Simulation summary

Q: What does PW91 give for the point defect V(W)^{×} in WTa2C3 (#11) (calculated in a cell of 24 atoms)?
A: The density of electronic states g(E) within roughly 0.4 eV on either side of the Fermi level is 0.296 states/eV per atom.

Q: What does DFT-PBEsol give for Al3Pt2 (#164)?
A: The density of electronic states g(E) within roughly 0.4 eV on either side of the Fermi level is 0.189 states/eV per atom.

Q: What does vdW-DF-cx give for a neutral S-on-W antisite in NbWS2Se2 (P3m1) (24-atom cell)?
A: The density of electronic states g(E) within roughly 0.4 eV on either side of the Fermi level is 0.548 states/eV per atom.

Task: estimate the DFT-PBEsol result for the point defect Mg(Ti) in TiTa3C4 (#123) (sublattice concentration 1/4).
Answer: density of electronic states g(E) within roughly 0.4 eV on either side of the Fermi level 0.273 states/eV per atom

Task: estimate the DFT-PBE result for Mo2NbCN2 (#156).
Answer: density of electronic states g(E) within roughly 0.4 eV on either side of the Fermi level 0.309 states/eV per atom

Q: What does LDA (VWN) give for CoH (Fm-3m)?
A: The density of electronic states g(E) within roughly 0.4 eV on either side of the Fermi level is 0.715 states/eV per atom, the spin polarisation of the electronic states near the Fermi level is -54.88 % and the highest spin magnetic moment among all atomic sites is 1.150 μ_B.
Experiment gives CoH (Fm-3m) an ordered moment of 1.3 μB (powder, for Co).

Task: estimate the DFT-PBEsol result for the point defect Ag(Cu) in Al2CuNi (#123) (dopant: Ag, 12.5%).
Answer: density of electronic states g(E) within roughly 0.4 eV on either side of the Fermi level 0.236 states/eV per atom

Task: estimate the DFT-PBE result for ordered W0.5Mo0.5S2 (#65).
Answer: density of electronic states g(E) within roughly 0.4 eV on either side of the Fermi level 0.610 states/eV per atom

Q: What does rev-vdW-DF2 give for A15 triniobium aluminide?
A: The density of electronic states g(E) within roughly 0.4 eV on either side of the Fermi level is 1.303 states/eV per atom and the largest normal-mode wavenumber at the simulation cell's Brillouin-zone center is 288.8 1/cm.

Q: What does DFT-r2SCAN give for WNbSi4 (#65)?
A: The density of electronic states g(E) within roughly 0.4 eV on either side of the Fermi level is 0.251 states/eV per atom.

Q: What does vdW-DF-cx give for Au3PdSr2Ge4 (#21)?
A: The density of electronic states g(E) within roughly 0.4 eV on either side of the Fermi level is 0.375 states/eV per atom.

Task: estimate the DFT-PBE result for Pb substituting for Al (next to 4 Ag and 8 Al) in AgAl3 (C2/m) (1 in 27).
Answer: density of electronic states g(E) within roughly 0.4 eV on either side of the Fermi level 0.355 states/eV per atom

Q: What does DFT-r2SCAN give for RuSrBaO4 (#107)?
A: The density of electronic states g(E) within roughly 0.4 eV on either side of the Fermi level is 0.472 states/eV per atom.

Task: estimate the DFT-r2SCAN result for a neutral Zr-on-Hf antisite in HfZrC2 (R-3m) (under +1% of biaxial strain in the (0001) plane ({111} on the underlying cubic axes), 32-atom cell).
Answer: density of electronic states g(E) within roughly 0.4 eV on either side of the Fermi level 0.135 states/eV per atom

Q: What does PBE+rVV10L give for In3TiO6 (#146) (remark: doubtful)?
A: The density of electronic states g(E) within roughly 0.4 eV on either side of the Fermi level is 0.283 states/eV per atom and the spin polarisation of the electronic states near the Fermi level is 36.55 %.

Task: estimate the DFT (LDA) result for the point defect Br(P)^{×} in TiRbPBr2 (#187) (calculated in a cell of 35 atoms).
Answer: density of electronic states g(E) within roughly 0.4 eV on either side of the Fermi level 0.273 states/eV per atom